DFT results

[DFT-r2SCAN] Ir3Sn5 [P2_1/c]: bulk elastic modulus = 121 GPa
[DD-RSH-CAM] BN [Fmm2]: calculated energy by which the lowest direct gap exceeds the band gap with the DD-RSH-CAM functional = 1.39 eV
[r2SCAN with the coupling to phonons] Pr2Er3Se6 [C2/m]: electronic heat capacity coefficient γ_el (r2SCAN functional) = 14.11 mJ/(mol K²)
[r2SCAN+rVV10] spinel magnesium scandium selenide [Fd-3m]: E_f = -1.8 eV/atom
[r2SCAN+rVV10] Bi3OSe3 [P63/m]: density = 7.44 g/cm3, decomposition energy ΔE_d (compound minus competing phases) = 121 meV per atom, atomization energy per atom = 3.17 eV/atom, DOS at the Fermi level = 0.21 per eV per atom
[Boltzmann equation in r2SCAN, with Te's mass set to 32.1] La3NTe3 [Pnma], temperature: 300, mass of: Te, mass: 32.1: directionally averaged κ_L at 300 K from the r2SCAN phonon BTE with one element's mass altered = 1.33 W m-1 K-1, r2SCAN Boltzmann-transport lattice thermal conductivity κ_l along the best-conducting direction at 300 K after mass substitution on one element = 2.04 W m-1 K-1, lowest directional κ_L at 300 K (r2SCAN, phonon BTE, mass of one element altered) = 0.96 W m-1 K-1, ratio of κ_ph along the most conductive direction to that along the least conductive at 300 K with one element assigned a different mass (Boltzmann transport, r²SCAN meta-GGA) = 2.12, direction-averaged κ_L at 300 K without isotope scattering (r2SCAN phonon BTE, modified atomic mass for one element) = 1.33 W m-1 K-1, average phonon linewidth-to-frequency ratio at 300 K from the r2SCAN Boltzmann transport equation with the mass of one element modified = 3.44 %
[r2SCAN+rVV10] Sc6SbSe4 [Cmcm]: ω_p,mid/ω_p,max (principal values) = 0.90, fraction of incident solar radiation absorbed by a flat surface = 52 %, light transmittance τ_v of a layer of thickness 10 nm under daylight illumination = 53 %, plasmonic quality factor −ε_1/ε_2 at 633 nm = 0.19, reflectance at 633 nm = 43 %, reflectivity difference ΔR between polarisations at λ = 633 nm = 4 points
[an optimally tuned hybrid with spin-orbit coupling] Sr3Ga3N5 [P-1]: calculated band gap = 2.7 eV
[DFT-r2SCAN] Zr3TiO8 [I-42m], (110) surface: γ_surf = 1.6 J m-2
[r2SCAN+rVV10] CuGeAsSe [Pca21], temperature: 300: max. principal κ_L (300 K, BTE, r2SCAN) = 8.10 W m-1 K-1, Tr(κ_L)/3 of the isotopically pure material at 300 K (BTE, r2SCAN functional) = 7.55 W m-1 K-1, τ_4ph⁻¹/τ_tot⁻¹ for heat-carrying modes (r2SCAN-BTE, T = 300 K) = 12.0 %, mean free path above which phonons carry half of the heat at 300 K (Boltzmann transport, r²SCAN) = 161.0 nm, κ_ph,a (300 K, r2SCAN BTE) = 7.27 W m-1 K-1, b-axis lattice thermal conductivity at 300 K from the Boltzmann transport equation with r2SCAN = 6.98 W m-1 K-1
[DFT-r2SCAN] rubidium tungstate [C2/m] (remark: without LO-TO splitting): ω_max(Γ) = 938 cm⁻¹
[DFT-r2SCAN] hafnium tetrafluoride [C2/c]: net spin moment = 0.0 Bohr magnetons per atom
[an independent-particle absorption spectrum (r2SCAN, shifted to HSE06's gap)] scheelite-type strontium molybdate: calculated absorption onset relative to the band gap = 0.24 eV, Δn(589 nm) = 0.047, refractive index at 589 nm = 2.02 [measured: refractive index 1.94 (scheelite, single crystal)]
[DFT-r2SCAN] (301) Pd4Au5 surface [I4/mmm]: γ_surf = 1.2 J m-2
[r2SCAN, from the elastic constants] YCuTe2 [P2/m]: longitudinal elastic wave velocity of the polycrystalline aggregate = 3.56 km s⁻¹, polycrystalline shear wave velocity v_s = 1.91 km s⁻¹, elastic Debye temperature = 206 K
[DFT-HSE06] TlAg2GaSe4 [I-4]: calculated lowest direct bandgap = 0.65 eV, calculated SOC-corrected band gap = 0.58 eV
[Boltzmann equation in r2SCAN, with Cs's mass set to 39] CsYHgSe3 [Cmcm], temperature: 300, mass of: Cs, mass: 39.0: directionally averaged κ_L at 300 K from the r2SCAN phonon BTE with one element's mass altered = 0.93 W m-1 K-1, r2SCAN Boltzmann-transport lattice thermal conductivity κ_l along the best-conducting direction at 300 K after mass substitution on one element = 1.40 W m-1 K-1, lowest directional κ_L at 300 K (r2SCAN, phonon BTE, mass of one element altered) = 0.42 W m-1 K-1, ratio of κ_ph along the most conductive direction to that along the least conductive at 300 K with one element assigned a different mass (Boltzmann transport, r²SCAN meta-GGA) = 3.30, direction-averaged κ_L at 300 K without isotope scattering (r2SCAN phonon BTE, modified atomic mass for one element) = 0.93 W m-1 K-1, average phonon linewidth-to-frequency ratio at 300 K from the r2SCAN Boltzmann transport equation with the mass of one element modified = 4.31 %
[DFT-r2SCAN] Er6Cu16Al7 [Fm-3m]: density = 8.14 g/cm3, decomposition energy ΔE_d (compound minus competing phases) = -10 meV per atom, DOS at the Fermi level = 0.45 per eV per atom
[DFT-r2SCAN] Bi4MgO9 [P2/c]: interband spacing to the next-higher band at the electron band edge = 1.07 eV, smallest energy separation to the next band among states near the valence band maximum = 0.00 eV, m_h* along the lightest direction = 1.82 m_e, m_h* along the heaviest direction = 9.55 m_e, depth of the highest opposite-spin valence state below the valence band maximum = 0.00 eV, VB1–VB2 splitting at the VBM = 0.10 eV
[DFT-r2SCAN] TiPt2 [I4/mmm]: E_f = -0.9 eV/atom
[r2SCAN+rVV10] ordered TeBr0.5Cl0.5 [C2/m]: bulk elastic modulus = 17 GPa
[AMSET (on r2SCAN's bands)] Sr2LaSbO6 [P21/c]: electron drift mobility in the photodiode = 22.4 cm2/V·s, photodiode hole mobility μ_h = 1.6 cm2/V·s
[r2SCAN+U] Mn3Ta2O8 [I41/a]: V/N = 12 A^3/atom [measured: volume 11.81 Å³/atom (100 K, diffraction)]
[r2SCAN+rVV10] NaBaSn2 [Amm2]: density = 4.62 g/cm3, decomposition energy ΔE_d (compound minus competing phases) = 57 meV per atom, atomization energy per atom = 3.12 eV/atom, DOS at the Fermi level = 0.31 per eV per atom
[linear response in r2SCAN] Sc3Zr3N4 [C2/m]: electron-phonon coupling constant λ = 0.48
[Meep, on r2SCAN+rVV10] HgIn4Te3 [I4/mcm]: extinction ratio of the wire grid at 365 nm = 30.7 dB, wire grid polarizer transmission (365 nm) = 71 %
[AMSET without the carriers' screening of phonons (r2SCAN's bands fitted to HSE06's, with spin-orbit coupling)] CuTaS3 [Pnma]: μ_h (AMSET, 900 K) = 5 cm2/V·s, AMSET power factor S²σ at optimal hole doping at 900 K = 18.2 μW/(cm K²), AMSET-predicted Seebeck coefficient α at n_h = 10¹⁹ cm⁻³ and T = 900 K = 559 uV/K, peak p-type ZT at 900 K with an assumed lattice thermal conductivity = 1.00, AMSET hole mobility along the second-best axis at 900 K = 6 cm2/V·s, polar optical phonon scattering rate of holes in the pure crystal at 900 K = 230.3 per ps
[DFT-r2SCAN] rhodium germanide [Pnma]: logarithmic average phonon frequency ω_log in r2SCAN = 11.2 meV, London magnetic penetration depth of the defect-free crystal from r2SCAN = 60 nm, r2SCAN superconducting coherence length in the clean limit = 184 nm, relative width of the superconducting gap distribution on the Fermi surface (r2SCAN functional) = 69 %, r2SCAN product λ⟨ω²⟩ of EPC constant and mean square phonon frequency = 152 meV²
[DFT-r2SCAN] (112) Tc2Fe3Ga3 surface [Immm]: γ_surf = 1.6 J m-2
[DFT-r2SCAN] Ba2TaO4 [I4/mmm]: degree of current spin polarization (negative when minority-spin dominated) = 0.00 %, minimum directional plasma frequency = 2.38 eV, intraband plasma frequency maximised over crystal directions = 3.72 eV, product of bulk resistivity and electron mean free path = 22.8 10⁻¹⁶ Ω m², (ρλ)_min (best transport axis) = 19.3 10⁻¹⁶ Ω m², worst-axis ρλ product = 35.1 10⁻¹⁶ Ω m²
[r2SCAN with independent particles and r2SCANh's gap, at 589 nm] tetragonal spinel LiZnNbO4 [P4322], gap: own, wavelength: 589, thickness: 500: refractive index at 589 nm (for photon energies below the direct gap) = 2.102, double refraction at 589 nm (if that is longer than the direct-gap wavelength) = 0.010
[r2SCAN+rVV10] Mo3S3Br [R-3]: Drude plasma frequency for E ∥ a = 1.68 eV, intraband plasma frequency for b-axis polarisation = 1.68 eV, plasma energy along the c direction = 1.46 eV, intraband plasma frequency maximised over crystal directions = 1.68 eV